formula, space group, case, expt., method, remark, result
TaWIr6, P-6m2, -, -, DFT-r2SCAN, -, unit cell dimension a 5.540 Å; cell parameter along the c axis 4.424 Å; mass density 21.43 g/cm³; average nearest-neighbour interatomic distance 2.724 Å; smallest first-neighbour distance of tantalum 2.748 Å; d_max from Ta to its first coordination shell 2.770 Å
Cu4Ag3Sn3, P3m1, -1.5% biaxial strain in the (0001) plane, -, DFT-PBEsol, -, volume 18.1 A^3/atom
monoclinic Ag₂Co₂Ir₃, "Cm, monoclinic", -0.8% biaxial strain parallel to (001), -, DFT-r2SCAN, -, total magnetic moment per atom 0.80 μ_B/atom
monoclinic O₈Sr₂Ti₃, "C2/m, monoclinic", -, -, DFT-PBEsol, -, strong-absorption onset (α = 10 μm⁻¹) 3.380 eV; reflectivity R(λ = 589 nm) 17.57 %; real part of the complex refractive index at 589 nm 2.443; optical extinction coefficient at a wavelength of 589 nm 0.000; real part of the complex refractive index at 193 nm 2.446; optical extinction coefficient at a wavelength of 193 nm 1.193
AlSiSb, P3m1, +1.5% biaxial strain in the (11-20) plane, -, M06-2X, -, calculated smallest direct gap 2.358 eV
monoclinic AgInMgTe₃, "Cm, monoclinic", cell parameters taken from MgAgGaTe₃, -, GW (G0W0 from r²SCAN), -, calculated E_gap 1.53 eV
monoclinic Ag₃NiPt₂, "C2/m, monoclinic", cell parameters taken from Pt₂NiCu₃, -, TASK, -, D(E) averaged from about 0.2 eV below to about 0.2 eV above EF 0.437 states/eV per atom
trigonal ordered MgS₀.₁₂₅Se₀.₈₇₅, "P3m1, trigonal", -, -, DFT-HSE06, -, volume 25.8 A^3/atom
tetragonal Cu₁₂SnZn₃, "P4/mmm, tetragonal", -, -, DFT-PBEsol, -, volume 12.3 A^3/atom
monoclinic barium dititanate, "C2/m, monoclinic", at p = 4 GPa, "BaTi2O5 (C2) at ambient pressure: band gap 3.4 eV (single crystal, optical absorption edge)", DFT-HSE06, -, calculated E_gap 3.33 eV
SrCa2In2As4, P1, P1 order, -, PBEsol+D3, doubtful: it includes the strain energy of another functional's geometry, formation energy -0.87 eV/atom
hexagonal Cd₁₂Gd₃La, "P6̄m2, hexagonal", -, -, DFT-r2SCAN, -, volume 24.2 A^3/atom